DFT results

Compound	Symmetry	Case	measured	Method	Result
SrCuAgGeSSe3	P1	-	-	MACE-MPA-0 (machine-learned potential)	lowest Γ-point phonon frequency excluding acoustic modes (imaginary reported as negative) 32.78 1/cm
Ni3Pd	Pm-3m	on the lattice of Ni3Fe	-	HSE	lowest Γ-point phonon frequency excluding acoustic modes (imaginary reported as negative) 180.0 1/cm
2H-SiC	P6_3mc, #186	+1.6% biaxial strain in the (11-20) plane	unstrained SiC (2H, P63mc): refractive index = 2.6686 (at 500 nm); unstrained SiC (P63mc): electronic permittivity = 6.84 (along c, long-wavelength limit of Cauchy fit to measured indices)	r²SCAN	lowest Γ-point phonon frequency excluding acoustic modes (imaginary reported as negative) 269.3 1/cm; mean electronic dielectric constant ε∞ 6.676; n_avg (long-wavelength limit, mean over directions) 2.584
Si7C	I-42m	at 2.5 GPa	-	r²SCAN	lowest Γ-point phonon frequency excluding acoustic modes (imaginary reported as negative) 179.7 1/cm; Tr(κL)/3 at 300 K 100.9 W m-1 K-1; κ_lat ⊥ c at 300 K 105.6 W m-1 K-1; c-axis lattice thermal conductivity at 300 K 91.55 W m-1 K-1; direction-averaged lattice contribution to the thermal conductivity at 300 K with every element isotopically pure 106.7 W m-1 K-1
fergusonite YTaO4	C2/c, #15	at 1.5 GPa	-	MACE-MPA-0 (machine-learned potential)	lowest Γ-point phonon frequency excluding acoustic modes (imaginary reported as negative) 108.2 1/cm
NbVMo	P3m1, #156	-	-	HSE	lowest Γ-point phonon frequency excluding acoustic modes (imaginary reported as negative) 196.8 1/cm
TiO2(B)	C2/m	+0.5% uniaxial strain along [010]	unstrained TiO2 (anatase, I41/amd): refractive index = 2.6 (at 589 nm, single listed index); unstrained TiO2 (rutile, P42/mnm): electronic permittivity = 7.33 (low temperature)	GGA-PBEsol	lowest Γ-point phonon frequency excluding acoustic modes (imaginary reported as negative) 115.0 1/cm; mean electronic dielectric constant ε∞ 6.082; n_avg (long-wavelength limit, mean over directions) 2.466
LiNaMoO4	I-4, #82	-	-	r2SCAN+D3(BJ)	lowest Γ-point phonon frequency excluding acoustic modes (imaginary reported as negative) 131.6 1/cm; mean electronic dielectric constant ε∞ 2.531; n_avg (long-wavelength limit, mean over directions) 1.591; Δn (ne − no) 0.035
Mg2Cd4S3Se3	P3m1, #156	+2% biaxial strain in the (0001) plane, other dimensions held	-	GGA-PBEsol	lowest Γ-point phonon frequency excluding acoustic modes (imaginary reported as negative) 25.00 1/cm
Co3NiCu8	P-3m1, #164	-	-	PET-OMat-S (machine-learned potential)	lowest Γ-point phonon frequency excluding acoustic modes (imaginary reported as negative) 103.2 1/cm
SrAl4O7	C2/c, #15	-2% uniaxial strain along [010]	unstrained SrAl4O7 (C2/c): refractive index = 1.614 (at 589 nm, least principal value)	GGA-PBEsol	lowest Γ-point phonon frequency excluding acoustic modes (imaginary reported as negative) 94.78 1/cm; mean electronic dielectric constant ε∞ 2.847; n_avg (long-wavelength limit, mean over directions) 1.687
MgY3C	Pm-3m	+3% uniaxial strain along [110], other dimensions held	-	r²SCAN	lowest Γ-point phonon frequency excluding acoustic modes (imaginary reported as negative) 96.64 1/cm
ordered CdBr1.5Cl1.5	C2, #5	at 1 GPa	-	GGA-PBEsol	lowest Γ-point phonon frequency excluding acoustic modes (imaginary reported as negative) 35.55 1/cm; mean electronic dielectric constant ε∞ 4.036; n_avg (long-wavelength limit, mean over directions) 2.009
LuPdCuSn	F-43m	-	-	PET-MAD-S 1.6 (machine-learned potential)	lowest Γ-point phonon frequency excluding acoustic modes (imaginary reported as negative) 92.71 1/cm
ordered Sn0.4Ge0.6S0.4Te0.6	Cm, #8	+0.5% uniaxial strain along [100]	-	PET-MAD-S 1.6 (machine-learned potential)	lowest Γ-point phonon frequency excluding acoustic modes (imaginary reported as negative) 37.29 1/cm
SnSi3	Imm2	-	-	CHGNet 0.3.0 (machine-learned potential)	lowest Γ-point phonon frequency excluding acoustic modes (imaginary reported as negative) 40.68 1/cm
SiBiTe3	R-3	-	-	DFT-LDA	lowest Γ-point phonon frequency excluding acoustic modes (imaginary reported as negative) 31.57 1/cm
ordered GaSbTe2.5Se0.5	Cm, #8	-	-	r2SCAN+D3(BJ)	lowest Γ-point phonon frequency excluding acoustic modes (imaginary reported as negative) 15.93 1/cm
ZnGeO3	Amm2	-	-	HSE	lowest Γ-point phonon frequency excluding acoustic modes (imaginary reported as negative) 66.29 1/cm
ordered Mg0.2Zn0.4Hg0.4Te	Imm2, #44	-	-	MACE-MPA-0 (machine-learned potential)	lowest Γ-point phonon frequency excluding acoustic modes (imaginary reported as negative) 22.54 1/cm
VPbO2	R-3m	-1% uniaxial strain along [11-20]	-	SevenNet-l3i5 (machine-learned potential)	lowest Γ-point phonon frequency excluding acoustic modes (imaginary reported as negative) 47.91 1/cm
Ag2CdZrO4	I-4, #82	-	-	GGA-PBEsol	lowest Γ-point phonon frequency excluding acoustic modes (imaginary reported as negative) -28.21 1/cm
Al3NP2	Imm2	-	-	DFT-LDA	lowest Γ-point phonon frequency excluding acoustic modes (imaginary reported as negative) 138.0 1/cm
ordered HgS0.25Se0.5Te0.25	C2/m, #12	-	-	PET-OMAD-S (machine-learned potential)	lowest Γ-point phonon frequency excluding acoustic modes (imaginary reported as negative) -54.30 1/cm
NaKAuAs	Ama2, #40	-	-	GGA-PBEsol	lowest Γ-point phonon frequency excluding acoustic modes (imaginary reported as negative) 47.63 1/cm
Ni2CuGa	P4/mmm, #123	+6.75% shear strain between [110] and [001]	-	HSE	lowest Γ-point phonon frequency excluding acoustic modes (imaginary reported as negative) 144.7 1/cm
Mg3Nb2O8	R-3m, #166	-	-	GGA-PBEsol	lowest Γ-point phonon frequency excluding acoustic modes (imaginary reported as negative) 133.2 1/cm; mean electronic dielectric constant ε∞ 3.596; n_avg (long-wavelength limit, mean over directions) 1.896; Δn (ne − no) 0.040
Nb	Fddd, #70	-	-	EAM (force field)	lowest Γ-point phonon frequency excluding acoustic modes (imaginary reported as negative) 108.6 1/cm
C49 TiSi2	-	+2% biaxial strain in the (100) plane, other dimensions held	-	SevenNet-0 (machine-learned potential)	lowest Γ-point phonon frequency excluding acoustic modes (imaginary reported as negative) 111.4 1/cm
TiNi2In	Fm-3m	-	-	MACE-MPA-0 (machine-learned potential)	lowest Γ-point phonon frequency excluding acoustic modes (imaginary reported as negative) 111.6 1/cm
YRhAl5	P4/mmm, #123	-	-	MACE-MPA-0 (machine-learned potential)	lowest Γ-point phonon frequency excluding acoustic modes (imaginary reported as negative) 148.6 1/cm
Sr2As2O2Te3	C2/m	-	-	r²SCAN	lowest Γ-point phonon frequency excluding acoustic modes (imaginary reported as negative) -62.23 1/cm